{"compound": "Sc3AlN4", "space_group": "C2/m", "method": "PET-OMat-S+D3(BJ) (machine-learned potential)", "ΔEf [eV/atom]": -1.87}
{"compound": "WMoS6", "space_group": "Amm2", "system": "+3% biaxial strain in the (001) plane", "method": "GFN1-xTB (tight binding)", "remark": "doubtful: it relaxed to a cell whose proportions differ from the given one's by over 8%", "electronic DOS in a window of about ±0.2 eV centered on the Fermi energy [states/eV per atom]": 0.172, "total energy per atom referenced to zero strain [meV/atom]": 19.84, "average in-plane stress (σxx + σyy)/2 (tensile > 0) [GPa]": 4.764}
{"compound": "spinel MnGa2O4", "method": "r2SCAN meta-GGA", "remark": "doubtful", "hole effective mass mh* harmonically averaged over directions [m0]": 3.515}
{"compound": "AlCu", "space_group": "R-3m", "system": "+1% biaxial strain in the (10-10) plane", "method": "DFT (PBE)", "lattice constant c [Å]": 25.22, "mass per unit volume [g/cc]": 5.317, "nearest-neighbor distance averaged over all atoms [Å]": 2.576, "shortest Al–neighbor distance in the first coordination shell [Å]": 2.577, "maximum first-shell bond length around aluminum [Å]": 2.859, "lattice strain perpendicular to the (10-10) planes [%]": -1.163, "experiment": "unstrained AlCu (body-centered orthorhombic): density = 5.13 g/cm³"}
{"compound": "Sr2HfSnO6", "space_group": "Fm-3m", "system": "at 6 GPa", "method": "PBE0@PBE", "theoretical band-gap energy [eV]": 6.62}
{"compound": "ZrNiSi2", "space_group": "Pmn21", "system": "-1% biaxial strain in the (001) plane", "method": "MACE-MPA-0 (machine-learned potential)", "total energy per atom referenced to zero strain [meV/atom]": 2.359, "average in-plane stress (σxx + σyy)/2 (tensile > 0) [GPa]": -2.648}
{"compound": "TaP", "space_group": "P-6m2", "method": "DFT (PBEsol)", "frequency of the lowest Γ-point optical mode (negative values denote imaginary frequencies) [1/cm]": 346.8}
{"compound": "Hf2Au", "space_group": "I4/mmm", "system": "+4.5% biaxial strain in the (001) plane", "method": "WC", "cell volume per atom [Å^3/atom]": 20.5, "experiment": "unstrained Hf2Au (I4/mmm): volume = 20.19 Å³/atom (diffraction)"}
{"compound": "LaLuO3", "space_group": "P3m1", "method": "DFT (PBEsol)", "elastic tensor component C13 [GPa]": 90.59, "elastic tensor component C33 [GPa]": 156.3, "elastic tensor component C44 [GPa]": 70.99, "VRH Poisson's ratio": 0.390, "polycrystalline longitudinal sound velocity [km s⁻¹]": 4.609, "transverse acoustic velocity vT in polycrystalline form [km s⁻¹]": 1.956}
{"compound": "ZnAl6SiN8", "space_group": "Pm", "method": "PBEsol+D3(BJ)", "remark": "doubtful: it includes the strain energy of another functional's geometry", "ΔEf [eV/atom]": -1.34}
{"compound": "cubic double perovskite Sr2MnWO6", "method": "r2SCAN meta-GGA", "remark": "doubtful", "theoretical band-gap energy [eV]": 0.40}
{"compound": "TiSiO4", "space_group": "Cmmm", "system": "+1% biaxial strain in the (001) plane, other dimensions held", "method": "PET-OMat-S (machine-learned potential)", "frequency of the lowest Γ-point optical mode (negative values denote imaginary frequencies) [1/cm]": 53.07}
{"compound": "MoS2", "system": "nanosheet, -2.4% biaxial strain in its plane", "method": "DFT (PBE)", "ionization energy [eV]": 5.81}
{"compound": "InAlO3", "space_group": "Cm", "method": "DFT (PBE)", "cell volume per atom [Å^3/atom]": 11.6}
{"compound": "NbSe2", "system": "nanosheet", "method": "DFT (PBE)", "lattice constant a [Å]": 3.473, "nearest-neighbor distance averaged over all atoms [Å]": 2.615, "separation of the outermost nuclei along the surface normal [Å]": 3.357}
{"compound": "CaF2", "space_group": "Fm-3m", "method": "PW91", "theoretical band-gap energy [eV]": 7.17, "experiment": "band gap = 12.2 eV (fluorite, low temperature)"}
{"compound": "GeSi5N8", "space_group": "Pm", "system": "-2% biaxial strain in the (001) plane", "method": "DFT (PBEsol)", "average in-plane stress (σxx + σyy)/2 (tensile > 0) [GPa]": -9.223}
{"compound": "In2GaP2As", "space_group": "P3m1", "system": "+3% biaxial strain in the (10-10) plane", "method": "PET-OMAD-S (machine-learned potential)", "cell volume per atom [Å^3/atom]": 25.5}
{"compound": "Pb3C2Ge", "space_group": "P3m1", "method": "r2SCAN meta-GGA", "ΔEf [eV/atom]": 1.09}
{"compound": "GaAlO3", "space_group": "R32", "method": "GW (G0W0@PBE)", "theoretical lowest direct band-gap energy E_dir [eV]": 6.040, "experiment": "GaAlO3 (alloy, R-3c): band gap = 6.45 eV (film, XPS energy-loss onset)"}
{"compound": "SnGeBi2Te5", "space_group": "Cm", "system": "+1.2% uniaxial strain along [100]", "method": "DFT (PBEsol)", "lattice constant a [Å]": 13.83, "b [Å]": 6.178, "lattice constant c [Å]": 9.685, "mass per unit volume [g/cc]": 7.048, "nearest-neighbor distance averaged over all atoms [Å]": 2.948, "shortest Ge–neighbor distance in the first coordination shell [Å]": 2.829}
{"compound": "Mg2ZnO3", "space_group": "C2/m", "system": "-3% biaxial strain in the (010) plane, other dimensions held", "method": "DFT (PBEsol)", "theoretical band-gap energy [eV]": 3.40}
{"compound": "InGaNAs", "space_group": "P3m1", "system": "+3% uniaxial strain along [0001]", "method": "DFT (PBEsol)", "lattice constant a [Å]": 3.722, "lattice constant c [Å]": 6.373, "mass per unit volume [g/cc]": 5.938, "nearest-neighbor distance averaged over all atoms [Å]": 2.142, "shortest As–neighbor distance in the first coordination shell [Å]": 2.395, "maximum first-shell bond length around arsenic [Å]": 2.702}
{"compound": "Fe5CoNi4", "space_group": "P2/m", "system": "+1% biaxial strain in the (001) plane, other dimensions held", "method": "DFT (PBEsol)", "electronic DOS in a window of about ±0.2 eV centered on the Fermi energy [states/eV per atom]": 0.787, "spin polarisation in the vicinity of the Fermi level [%]": -37.96, "highest spin moment of any atom [μB]": 2.565, "total energy per atom referenced to zero strain [meV/atom]": 3.407, "average in-plane stress (σxx + σyy)/2 (tensile > 0) [GPa]": 4.748}
{"compound": "K3PdMnO4", "space_group": "Cmcm", "method": "PBE+U", "theoretical gap between occupied and unoccupied bands at the sampled k-points (may overestimate the band gap, reported as 0 below 0.1 eV) [eV]": 1.40}
{"compound": "GeSb2Te4", "system": "sheet", "method": "SCAN", "remark": "doubtful", "ionization energy [eV]": 4.63}
{"compound": "LiNaClBr", "space_group": "R3m", "method": "PBE+D3", "theoretical lowest direct band-gap energy E_dir [eV]": 4.577}
{"compound": "MgAuP", "space_group": "P-62m", "system": "on the lattice of MgAgP", "method": "r2SCAN meta-GGA", "electronic DOS in a window of about ±0.2 eV centered on the Fermi energy [states/eV per atom]": 0.103}
{"compound": "LiFe6Ge4", "space_group": "R-3m", "method": "DFT (PBEsol)", "net magnetization [Bohr magnetons per atom]": 0.85}
{"compound": "HfNb3O8", "space_group": "Cmmm", "system": "+1.6% uniaxial strain along [100]", "method": "DFT (PBE)", "electronic DOS in a window of about ±0.4 eV centered on the Fermi energy [states/eV per atom]": 0.520}
{"compound": "KBiPb2O6", "space_group": "I-42m", "method": "MACE-MPA-0 (machine-learned potential)", "ΔEf [eV/atom]": -1.14}
{"compound": "PdAu6AgIn2", "space_group": "P3m1", "method": "vdW-DF2", "remark": "doubtful: it includes the strain energy of another functional's geometry", "ΔEf [eV/atom]": 0.03}